Computed values

At the PBEsol level, MoTi3C2N2 in #65 shows a lowest q = 0 optical phonon frequency ν_opt (minus sign if imaginary) of 127.8 cm-1, an electron-phonon coupling parameter of 0.641 and an electron MFP at 300 K of 4.021 nm.
At the HSE06 level, AuCaAs in #186 (remark: doubtful: it includes the strain energy of another functional's geometry) shows a ΔEf of -0.94 eV per atom.
At the rVV10 level, SeOF2 in #11 shows an average volume per atom of 15.7 Å^3/atom. Experimentally, SeOF2 (Pca21) has a volume of 16.44 Å³/atom (diffraction).
According to TM, AlCuZr2 in #139 has an average volume per atom of 18.0 Å^3/atom.
At the PET-OMat-S (machine-learned potential) level, OsSrCs2O6 in #225 shows a lowest q = 0 optical phonon frequency ν_opt (minus sign if imaginary) of 80.45 cm-1.
At the PBEsol level, Al5P2As2Bi in #160 (-1.5% biaxial (0001) strain at constant perpendicular cell length) shows a density of states within about 0.2 eV of the Fermi energy of 0.098 states/eV per atom, an energy relative to the unstrained structure of 5.423 meV atom⁻¹ and a mean in-plane stress (negative in compression) of -2.505 GPa.
According to PBEsol, Sn2BeMgP4 in #82 has an average volume per atom of 22.0 Å^3/atom.
According to r2SCAN+SOC, W2V in #139 has an average volume per atom of 14.9 Å^3/atom.
According to PET-OMAD-S (machine-learned potential), Ga2Ag2MgSr in #164 has a ΔEf of -0.33 eV per atom.
At the DD-RSH-CAM level, β-Si3N4 shows a computed energy gap of 7.00 eV. When Si3N4 (amorphous) is measured, the band gap is 5.0 eV (298 K).
According to r²SCAN, SnGa2ZnAs4 in #121 has a ΔEf of -0.36 eV per atom.
At the LDA level, HfTe in P-6m2 shows an average volume per atom of 22.2 Å^3/atom.
At the SCAN0 level, CuAgAsO4 in #82 shows a maximum local spin moment of 0.822 Bohr magnetons.
According to LDA, B3As2Bi in #156 has an average volume per atom of 15.3 Å^3/atom.
According to TPSS, BiNa2Cs in #59 (uniaxial [010] strain of -0.5%) (remark: doubtful: the gap is so narrow that the bands may be crossed or inverted) has a computed minimum direct band gap of 0.132 eV.
According to r²SCAN, Sn3AgSr in #107 (remark: without LO-TO splitting) has a highest optical phonon frequency at Γ of 171 cm-1.
At the PBEsol+DMFT level, LaMoGeN in P4/nmm shows a computed energy gap of 0.00 eV.
At the mBEEF level, LuYSi2O7 in #5 shows an electron effective mass of 0.56 m_0.
At the LDA level, BaAsO3 in R3m shows an electron effective mass of 0.48 m_0.
According to PBEsol, AlIn2Y3 in #123 has a bulk elastic modulus of 65 GPa.
At the rVV10 level, ReLi2Br5Cl in #1 (remark: not the ground state; doubtful) shows a directional harmonic mean hole mass ⟨1/mh*⟩⁻¹ of 2.034 m_0.
At the r2SCAN+rVV10 level, ZrSeS in #8 shows an average volume per atom of 24.7 Å^3/atom.
At the HSE03 level, LuTaS4 in P2/c shows an average volume per atom of 21.2 Å^3/atom.
At the HSE06 level, Rh2Zn2InScO8 in #12 shows an average volume per atom of 11.5 Å^3/atom.
At the PET-OMat-S (machine-learned potential) level, Ni2TaHfGe4 in #99 shows a lowest q = 0 optical phonon frequency ν_opt (minus sign if imaginary) of 76.58 cm-1.
At the r2SCAN+D3(BJ) level, ZnSrO2 in #152 shows an electron effective mass of 0.38 m_0.
At the PET-OMat-S (machine-learned potential) level, Hg3MgSeTe3 in #160 (+0.8% biaxial strain parallel to (0001)) (remark: without LO-TO splitting) shows a highest optical phonon frequency at Γ of 246 cm-1.
According to PBEsol+U, ZnMgS2 in #156 (+2.4% biaxial (0001) strain at constant perpendicular cell length) has a computed energy gap of 2.36 eV.
At the PET-OMAD-S (machine-learned potential) level, Zr3HfH8 in #139 shows a θD from elastic constants of 300.7 K.
According to rVV10, Pt2MoSe4Te2 in #12 has a density of states within about 0.2 eV of the Fermi energy of 0.372 states/eV per atom, a spin polarisation in the vicinity of the Fermi level of 44.97 %, a Voigt–Reuss–Hill shear modulus of 20.42 GPa, an isotropic Young's modulus in the Voigt–Reuss–Hill (VRH) scheme of 53.67 GPa, a maximum local spin moment of 1.812 Bohr magnetons and a Poisson's ratio (Hill) of 0.314.
According to r²SCAN, AlN in #136 (at 12 GPa) has a computed minimum direct band gap of 4.905 eV. When AlN (F-43m) is measured, the smallest direct gap is 5.93 eV (film, spectroscopic ellipsometry).
According to r²SCAN, Heusler NbCo2Al in Fm-3m (+0.8% biaxial strain in the (001) plane) has a ρ of 7.487 g/cc, a ⟨dNN⟩ of 2.578 Å, a shortest Nb nearest-neighbour distance of 2.578 Å, a longest Nb bond length in the first coordination shell of 2.578 Å and a strain perpendicular to the (001) plane of -0.716 %.